[WC] InGaN2 (space group P3m1, trigonal): volume = 13.6 Å³ per atom
[GGA-PBEsol] C15 ZrZn2 (space group Fd-3m): lowest optical phonon at the zone centre (negative if imaginary) = 104.0 cm⁻¹
[GGA-PBEsol] body-centered cubic ruthenium: volume = 13.7 Å³ per atom [observed: Ru (P63/mmc): volume 13.57 Å³/atom (diffraction)]
[MACE-MPA-0 (machine-learned potential)] TaNbCN (space group P-6, hexagonal): elastic constant C44 = 81.77 GPa, Poisson's ratio (Hill average) = 0.370, longitudinal speed of sound in a polycrystal = 5.963 km/s, transverse speed of sound in a polycrystal = 2.712 km/s, elastic Debye temperature = 399.6 K
[GGA-PBE] InHF2 (space group P4/mmm), +3% biaxial strain in the (001) plane, other dimensions held: static dielectric constant = 11.5
[rigid-ion Morse (force field)] Ba2ZrTiO6 (space group Fm-3m), +3% biaxial strain in the (001) plane: volume = 14.2 Å³ per atom
[PBE+D3(BJ)] MgAl2O4 (magnesium aluminate) (space group Imma, orthorhombic), +1.2% equibiaxial strain in (010): calculated band gap = 4.40 eV
[CHGNet 0.3.0 (machine-learned potential)] HfZrTi2O8 (space group C222, orthorhombic), +2% biaxial (100) strain at constant perpendicular cell length: energy relative to the unstrained cell = 11.04 meV/atom, mean in-plane stress, positive in tension = 6.551 GPa
[r²SCAN] BaCaSn2O6 (space group Amm2, orthorhombic), using the BaCaTi2O6 cell parameters (remark: without LO-TO splitting): highest zone-center phonon frequency = 969 cm⁻¹
[HSE06@PBE] NaAgO (space group I4/mmm, tetragonal), +1% strain applied along the [001] axis: calculated smallest direct gap = 2.506 eV
[rev-vdW-DF2] PbGe2C (space group P3m1), at 0.5 GPa: lattice constant a = 3.243 Å, lattice constant c = 8.554 Å, density = 7.769 g/cm³, mean distance to the nearest neighbour = 2.244 Å, shortest distance from C to its first shell of neighbours = 1.958 Å, longest distance from C to its first shell of neighbours = 1.958 Å
[PBE+D3(BJ)] Sb2Se3 (antimony triselenide) (space group Pnma, orthorhombic), -4.5% strain applied along the [001] axis: longest distance from Se to its first shell of neighbours = 2.783 Å, mean transverse strain = 1.618 %
[GGA-PBE] SiGe11 (space group P3m1, trigonal): volume = 23.6 Å³ per atom
[r²SCAN] TlBi2 (space group P6/mmm, hexagonal) (remark: without LO-TO splitting): highest zone-center phonon frequency = 68 cm⁻¹
[SevenNet-0 (machine-learned potential)] BaSeO4 (barium selenate) (space group F-43m, cubic): volume = 18.9 Å³ per atom [observed: BaSeO4 (Pnma): volume 15.63 Å³/atom (293 K, diffraction)]
[GGA-PBEsol] Pb3ZrNb2O9 (space group P4mm, tetragonal) (remark: doubtful: the result may have an error that comes from the set-up or the analysis): mean distance from the Nb site to its first shell of neighbours = 2.018 Å
[GGA-PBEsol] Fe2Mn (space group I4/mmm, tetragonal) (remark: doubtful): density = 8.876 g/cm³, mean distance to the nearest neighbour = 2.429 Å, lattice constant a = 2.429 Å, lattice constant c = 10.57 Å, mean distance from the Mn site to its 12 nearest neighbours = 2.433 Å
[GGA-PBE] Sc3CoBC3 (space group Cm, monoclinic), +0.75% strain applied along the [100] axis: volume = 11.6 Å³ per atom
[LAK] cubic indium nitride: volume = 16.3 Å³ per atom [observed: InN (P63mc): volume 15.39 Å³/atom (diffraction)]
[HSE] monoclinic hafnia (space group P2_1/c, monoclinic): calculated band gap = 5.69 eV [observed: band gap 5.8 eV (monoclinic)]
[GGA-PBE] Mn6Co2CN (space group P4/mmm, tetragonal), using the Mn6Hg2CN cell parameters: net magnetic moment = 2.21 μB per atom
[GGA-PBEsol] PbMgSeTe (space group R3m, rhombohedral), under an applied pressure of 2 GPa: lattice constant a = 4.160 Å, lattice constant c = 20.75 Å, density = 7.020 g/cm³, mean distance to the nearest neighbour = 2.871 Å, mean distance from the Mg site to its 6 nearest neighbours = 2.844 Å
[GGA-PBEsol] NaSb (space group F-43m): volume = 40.5 Å³ per atom [observed: NaSb (P21/c): volume 29.80 Å³/atom (diffraction)]
[GGA-PBE] Zn5S2SeTe2 (space group I-4m2, tetragonal) (remark: doubtful): mean electronic relative permittivity = 7.752, long-wavelength refractive index (mean over directions) = 2.784